Calculations on orthorhombic Pb2Cs2I3Cl2Br (Amm2, No. 38) with r2SCAN+SOC yield a volume per atom of 42.8 Å³ per atom.

With DFT-PBEsol, we obtain for K2LiAlH6 (Fm-3m) (+0.8% biaxial strain in the (001) plane) a volume per atom of 11.6 Å³ per atom.

Calculations on HfZrGe2O8 (I-4m2) with MACE-MPA-0 (machine-learned potential) yield a volume per atom of 12.0 Å³ per atom.

Calculations on orthorhombic MoTiSi2 (Pmm2, No. 25) with PET-MAD-S 1.6 (machine-learned potential) yield a volume per atom of 14.5 Å³ per atom.

With DFT (LDA), we obtain for trigonal SnLiSb (P3m1, No. 156) a volume per atom of 24.8 Å³ per atom.

Calculations on monoclinic ordered In0.5Ga0.5N (P2/m, No. 10) with r2SCAN0 yield a volume per atom of 10.8 Å³ per atom.

Calculations on orthorhombic In4AsBi3 (Pmm2, No. 25) with DFT-r2SCAN yield a volume per atom of 35.8 Å³ per atom.

Calculations on tetragonal Ga2Ca3O6 (I4/mmm, No. 139) (P = 6 GPa) with DFT-r2SCAN yield a volume per atom of 11.7 Å³ per atom.

With vdW-DF2, we obtain for rhombohedral ordered Mg0.2Cd0.8S (R3m, No. 160) (-3.6% biaxial strain parallel to (11-20)) a volume per atom of 26.1 Å³ per atom.

Calculations on InVSe2 (P-6m2) with DFT-PBEsol yield a volume per atom of 20.8 Å³ per atom.

With DFT-PBEsol, we obtain for Ni3PdSi8 (Pm-3m) a volume per atom of 13.8 Å³ per atom.

With PET-OMat-S (machine-learned potential), we obtain for tetragonal GaB2N2P (I-4m2, No. 119) (+1.2% biaxial strain parallel to (001)) a volume per atom of 9.9 Å³ per atom.

Calculations on tetragonal ZnPt2Au (I-4m2, No. 119) with MACE-MPA-0 (machine-learned potential) yield a volume per atom of 15.8 Å³ per atom.

Calculations on trigonal Pt2Sc3 (P-3m1, No. 164) with rSCAN yield a volume per atom of 20.3 Å³ per atom.

With DFT-r2SCAN, we obtain for tetragonal ZrCo2Ge2 (I4/mmm, No. 139) a volume per atom of 14.4 Å³ per atom.

Calculations on rhombohedral SrGeCl (R-3m, No. 166) with DFT-HSE06 yield a volume per atom of 29.8 Å³ per atom.

With DFT-r2SCAN, we obtain for triclinic PbSnCd2Ge2P2As2 (P1, No. 1) (-0.8% biaxial strain parallel to (100)) a volume per atom of 24.3 Å³ per atom.

With SevenNet-l3i5 (machine-learned potential), we obtain for orthorhombic ScLu3Se3O4 (Amm2, No. 38) a volume per atom of 16.8 Å³ per atom.

Calculations on orthorhombic SrO2 (Cmcm, No. 63) with DFT-r2SCAN yield a volume per atom of 17.4 Å³ per atom. When SrO2 (I4/mmm) is measured, the volume is 13.76 Å³/atom (diffraction).

Calculations on orthorhombic Ga3InPAs3 (Pmm2, No. 25) with PET-OMat-S (machine-learned potential) yield a volume per atom of 24.4 Å³ per atom.

With rVV10, we obtain for rhombohedral MoS2 (R-3m, No. 166) a volume per atom of 18.4 Å³ per atom. Measurements on MoS2 (R3m) find a volume of 17.73 Å³/atom (diffraction).

With PET-OMat-S (machine-learned potential), we obtain for rhombohedral Ru2N (R-3m, No. 166) (P = 8 GPa) a volume per atom of 10.9 Å³ per atom.

Calculations on monoclinic ordered Ba0.375Sr0.625Pb2 (Pm, No. 6) with DFT-PBEsol yield a volume per atom of 33.6 Å³ per atom.

With PET-OMat-S (machine-learned potential), we obtain for tetragonal SnAg2MgS4 (P-42m, No. 111) (-2% biaxial strain parallel to (001)) a volume per atom of 24.0 Å³ per atom.